First-principles data

Formula; Space group; System; Theory; Remark; Result; experimental value
rhombohedral ordered Sn0.25Si0.25Ge0.5; R3m; -; PBE; doubtful: it includes the strain energy of another functional's geometry; formation energy from the elements 0.1 eV per atom; -
Au3CuSn4; C2/m; -; PET-OMAD-S (machine-learned potential); -; "G_VRH 25.24 GPa; Hill Young's modulus EH 68.90 GPa; Hill-averaged Poisson ratio 0.365; longitudinal wave velocity of the polycrystalline aggregate 3.294 km/s; polycrystalline transverse sound velocity 1.519 km/s; θD from elastic constants 183.4 K"; -
(010)-oriented FeB-type titanium monosilicide surface; -; 3.6 Å film; PBEsol; -; DOS within ~0.2 eV of EF 0.876 states/eV per atom; -
monoclinic GaAlO3; Cm; -; mBJ; -; "computed widest gap in the density of states around EF 5.279 eV; computed energy gap between occupied and unoccupied states 5.279 eV"; GaAlO3 (alloy, R-3c): band gap = 6.45 eV (film, XPS energy-loss onset)
Sn4Se5S3; Cm; sheet, 2 layers; PBE+D3(BJ); -; mh* (harmonic average over directions) 0.407 m₀; -
hexagonal TiMoN2; P-6m2; tin atom occupying a molybdenum lattice site, 25% Sn; r2SCAN; -; DOS within ~0.4 eV of EF 0.448 states/eV per atom; -
CoCu; P-6m2; (11-20) surface, 5.0 Å film; PET-OMat-S (machine-learned potential); -; E_surf 2.0 J m⁻²; -
trigonal MgCdZn4O6; P3; -; PBEsol; -; bulk elastic modulus 133 GPa; -
tetragonal Fe2AsCl; P4mm; 2D sheet, 1 layer; PBE+D3(BJ); -; "nearest-neighbor distance averaged over all atoms 2.436 Å; distance between the outermost atomic planes 3.483 Å; a-axis lattice constant 3.432 Å"; -
TiVFe2; P4/mmm; Sc substituting for Ti, under +1% of biaxial strain in the (001) plane, 25% Sc; AM05; doubtful; "DOS within ~0.4 eV of EF 0.872 states/eV per atom; spin polarization near the Fermi level 27.87 %"; -
(110)-oriented pyrite-type cobalt ditelluride surface; -; 8.9 Å film; r2SCAN; doubtful: it includes the strain energy of another functional's geometry; E_surf 0.5 J m⁻²; -
rhombohedral ordered Hg0.5Zn0.5O; R3m; nitrogen atom occupying an oxygen lattice site (4-fold site), 7.14% N; PBEsol; doubtful; "total magnetic moment per cell 0.464 Bohr magnetons; maximum spin magnetic moment on a single atom 0.070 Bohr magnetons"; -
tetragonal Ga2AlPAs2; I-4m2; neutral phosphorus on the gallium site, 30-atom cell; r2SCAN; -; "computed widest gap in the density of states around EF 0.836 eV; computed energy gap between occupied and unoccupied states 0.553 eV"; -
CoAg; R-3m; (10-10) surface, 3.9 Å film; PBE; -; electron work function 4.5 eV; -
(100)-oriented orthorhombic TiIrSi2 surface; Pmn21; 5.9 Å film; PBE; -; DOS within ~0.2 eV of EF 0.637 states/eV per atom; -
(001)-oriented rock salt yttrium antimonide surface; Fm-3m; 12.4 Å film; PBE; -; electron work function 4.1 eV; -
hexagonal Na9Cd2Ag16; P-62m; far pair; PBEsol; -; DOS within ~0.4 eV of EF 0.270 states/eV per atom; -
bismuth telluride; -; 2D sheet; PBE; -; "a-axis lattice constant 4.428 Å; b 7.669 Å; nearest-neighbor distance averaged over all atoms 3.120 Å; distance between the outermost atomic planes 7.572 Å; average distance d_avg from Te to the 3 nearest atoms 3.149 Å"; -
orthorhombic ordered Sn0.5Ge0.5; Pmma; indium atom occupying a tin lattice site, 6.25% In; LDA; -; DOS within ~0.4 eV of EF 0.132 states/eV per atom; -
(001)-oriented cubic cobalt surface; Fm-3m; 8.7 Å film; PBEsol; -; E_surf 3.0 J m⁻²; Co (Fm-3m): mean surface energy = 2.282 J/m² (high temperature, near melting point)
tetragonal calcium ruthenium trioxide; I4/mcm; -; r2SCAN; -; "DOS within ~0.4 eV of EF 0.399 states/eV per atom; spin polarization near the Fermi level -62.15 %; maximum spin magnetic moment on a single atom 1.053 Bohr magnetons"; -
YNbO4; P2/c; (010) surface, 10.8 Å film; PBEsol; -; valence band maximum below the vacuum level 7.1 eV; -
V2N; I41/amd; -; PET-MAD-S 1.6 (machine-learned potential); -; lowest zone-center optical phonon frequency (negative if imaginary) 185.0 cm-1; -
(100)-oriented MnP-type nickel monosilicide surface; -; 5.2 Å film; PBE; -; DOS within ~0.2 eV of EF 0.738 states/eV per atom; -
TiTe2; Fd-3m; (001) surface, 8.1 Å film; PET-OMat-S (machine-learned potential); -; E_surf 0.3 J m⁻²; -
monoclinic ordered Hf0.5Zr0.5O2; P21/c; -; MACE-MPA-0 (machine-learned potential); -; atomic volume 13 Å3/atom; -
rock-salt TiN; Fm-3m; -; PBEsol; doubtful: it includes the strain energy of another functional's geometry; formation energy from the elements -2.0 eV per atom; formation enthalpy = -334.4 kJ/mol (298 K)
Zr3MoC4; C2/m; (010) surface, 4.9 Å film; PET-OMAD-S (machine-learned potential); -; E_surf 3.2 J m⁻²; -
Ni3Fe; -; (111)-oriented slab, about 10 Å thick, with Pt for the outermost Ni; PBE; -; electron work function 5.4 eV; -
tetragonal In3Sn; I4/mmm; -; PBE; -; atomic volume 28 Å3/atom; -
trigonal ordered Cd0.25Zn0.75O; P3m1; nitrogen atom occupying an oxygen lattice site (site 1 of 4), 6.25% N; PBE; doubtful: the moment doesn't fit the electron count, so bands are partly filled on this k-mesh; "total magnetic moment per cell 0.737 Bohr magnetons; maximum spin magnetic moment on a single atom 0.119 Bohr magnetons"; -
cubic BeFeCo2; Fm-3m; -; r2SCAN; -; maximum spin magnetic moment on a single atom 2.671 Bohr magnetons; -